Compound & Symmetry & System & Method & Remark & Result & lab value \\
\hline
Co₂BaAsPO₈ & R3 & -2% biaxial strain in the (0001) plane & PBE & - & net moment 0.46 μB per atom & - \\
ordered GaP₀.₅As₀.₅ & R3m & on the lattice of In2PAs & PET-OMat-S (machine-learned potential) & - & lowest optical phonon at the zone centre (negative if imaginary) 74.20 cm⁻¹ & - \\
argutite (GeO₂) & - & -0.5% biaxial strain in the (001) plane & PET-MAD-S 1.6 (machine-learned potential) & - & energy relative to the unstrained cell 0.566 meV/atom; mean in-plane stress, positive in tension -1.972 GPa & - \\
shandite-type Sn₂Co₃S₂ & - & +1.5% biaxial strain in the (10-10) plane & PBE & - & volume 16.1 Å³ per atom & unstrained Sn2Co3S2 (R-3m): volume 15.54 Å³/atom (diffraction) \\
TaTe₂ & R3̄m & -1.5% uniaxial strain along [11-20] & LDA & - & density of states within about 0.2 eV of the Fermi level 0.657 states/eV per atom; mean Fermi velocity 4.918 10⁵ m/s; energy relative to the unstrained cell 1.879 meV/atom; uniaxial stress, positive in tension -1.484 GPa & - \\
Mo3Ge2Si4 & Fmm2 & - & PBEsol & - & energy of formation -0.46 eV per atom & - \\
ordered Mg₀.₇₅Zn₀.₂₅O & Pm3̄m & +2% biaxial strain in the (001) plane & PBE & - & volume 10.0 Å³ per atom & - \\
BaPbSn2O6 & Amm2 & - & PBEsol & - & calculated smallest direct gap 1.719 eV & - \\
AlBiTiScO₆ & R3 & - & PBEsol & - & density of states within about 0.2 eV of the Fermi level 0.282 states/eV per atom; spin polarisation near the Fermi level 19.41 %; largest spin moment on one atom 0.193 μB & - \\
C14 Fe₂Ti & - & -4.5% biaxial strain in the (0001) plane & LAK & doubtful & net moment 1.09 μB per atom & - \\
Fe₂NF₂Cl & Pmmm & - & SevenNet-0 (machine-learned potential) & not the ground state; without LO-TO splitting & top optical phonon 432 cm⁻¹ & - \\
ordered Sr₀.₅Ba₀.₅HfO₃ & Fm3̄m & - & PBE & - & energy of formation -3.39 eV per atom & - \\